With DFT (PBE), we obtain for ordered AlAs0.5Sb0.5 (P3m1) (+1% strain applied along the [0001] axis) a lattice parameter a of 4.208 angstrom, a unit cell dimension c of 7.020 angstrom, a density of 3.866 g/cm3, a nearest-neighbor distance averaged over all atoms of 2.552 angstrom, a minimum first-shell distance around Al of 2.510 angstrom and a largest Al–ligand distance in the first coordination shell of 2.709 angstrom.
With PET-OMAD-S (machine-learned potential), we obtain for Ta2MoVC4 (R-3m) a cell volume per atom of 10 A^3/atom.
With DFT (PBE), we obtain for ordered Hg0.5Zn0.5S (P63mc) (+2.25% strain applied along the [1-100] axis) a hole effective mass (harmonic mean over directions) of 0.143 mₑ, an elastic strain energy of 1.979 meV/atom and a uniaxial stress (+ tensile, − compressive) of 1.283 GPa.
With PET-OMAD-S (machine-learned potential), we obtain for AuIn2Sb2 (P-1) (+0.75% biaxial strain parallel to (001)) a cell volume per atom of 25 A^3/atom.
Calculations on ZrNb4VN6 (P3m1) (at a pressure of 8 GPa) with DFT (PBEsol) yield an electronic density of states near the Fermi level (within about 0.4 eV) of 0.512 states/eV per atom.
Calculations on TaW2Mo3 (Pm) (-0.75% uniaxial strain along [100]) with EAM (force field) yield a cell volume per atom of 16 A^3/atom.
Calculations on ordered W0.875Mo0.125 (C2/m) with AM05 yield an electronic density of states near the Fermi level (within about 0.2 eV) of 0.484 states/eV per atom.
Calculations on Co2NiSi6 (I4/mmm) (+2.4% biaxial strain parallel to (001)) with DFT (r2SCAN) yield an electronic density of states near the Fermi level (within about 0.2 eV) of 0.225 states/eV per atom, an elastic strain energy of 10.63 meV/atom and a half-trace of the in-plane stress tensor (compression negative) of 5.599 GPa.
With PBE+D3(BJ), we obtain for a sheet of GaTe a me* of 0.28 mₑ.
With DFT (PBEsol), we obtain for PbGe4Se2Te3 (Cm) an enthalpy of formation of -0.2 eV atom⁻¹.
With AM05, we obtain for Ag2AlInTe4 (I-4) a me* of 0.08 mₑ.
Calculations on Cs2PdBr4 (P4/mmm) with HSE06@PBE yield a theoretical Eg of 2.9 eV.
Calculations on rhombohedral MoS2 (+0.75% biaxial strain parallel to (0001)) with DFT-LDA yield a lowest zone-center optical phonon frequency (negative if imaginary) of 290.4 cm^-1.
With DFT (PBEsol), we obtain for RbNiF3 (Pm-3m) a cell volume per atom of 13 A^3/atom. Experiment gives RbNiF3 (P63/mmc) a volume of 14.10 Å³/atom (diffraction).
Calculations on PdCuSn8 (C222) (-1.2% strain applied along the [100] axis) with MACE-MPA-0 (machine-learned potential) yield a cell volume per atom of 25 A^3/atom.
With DFT (PBEsol), we obtain for AlSb (Pa-3) a lattice parameter a of 7.517 angstrom, a density of 4.651 g/cm3 and a nearest-neighbor distance averaged over all atoms of 2.651 angstrom. Measurements on AlSb (F-43m) find a density of 4.26 g/cm³ (300 K).
With PBE+D3(BJ), we obtain for AlPS2Te2 (C2) a lattice parameter a of 8.372 angstrom, a b-axis lattice constant of 9.481 angstrom, a unit cell dimension c of 5.994 angstrom, a density of 3.670 g/cm3, a nearest-neighbor distance averaged over all atoms of 2.249 angstrom and a lattice angle β of the conventional cell of 134.1 deg.
Calculations on Sc3BSn (Pm-3m) (+2% strain applied along the [111] axis) with DFT (PBE) yield a lowest zone-center optical phonon frequency (negative if imaginary) of 113.6 cm^-1.
Calculations on PdNiIn2Sn4 (P-3m1) with vdW-DF-C09 yield an enthalpy of formation of -0.2 eV atom⁻¹.
Calculations on Mn2SiMoO7 (Cm) with DFT (PBEsol) yield a density of 4.253 g/cm3, a nearest-neighbor distance averaged over all atoms of 1.766 angstrom, a lattice parameter a of 6.408 angstrom, a b-axis lattice constant of 8.624 angstrom, a unit cell dimension c of 4.991 angstrom and a lattice angle β of the conventional cell of 101.7 deg.
With r²SCAN+D3(BJ), we obtain for AgNO2 (Imm2) a me* of 1.64 mₑ.
Calculations on a sheet of WS2 (uniaxial Δa/a0 = -0.5%, with a the shortest lattice vector) with DFT (r2SCAN) yield a nearest-neighbor distance averaged over all atoms of 2.406 angstrom, a geometric thickness (center to center of the outermost atoms) of 3.122 angstrom, a minimum first-shell distance around W of 2.406 angstrom, a largest W–ligand distance in the first coordination shell of 2.411 angstrom and an in-plane strain perpendicular to the loading direction of 0.116 %.
With DFT (PBEsol), we obtain for InGa4AlN6 (P3m1) a theoretical min. direct gap of 0.862 eV.
With DFT (PBE), we obtain for C15 TiCo2 (Fd-3m) (+3% strain applied along the [001] axis) an electronic density of states at the Fermi level N(EF) of 1.552 states/eV per atom, an elastic strain energy of 7.799 meV/atom and a uniaxial stress (+ tensile, − compressive) of 6.603 GPa.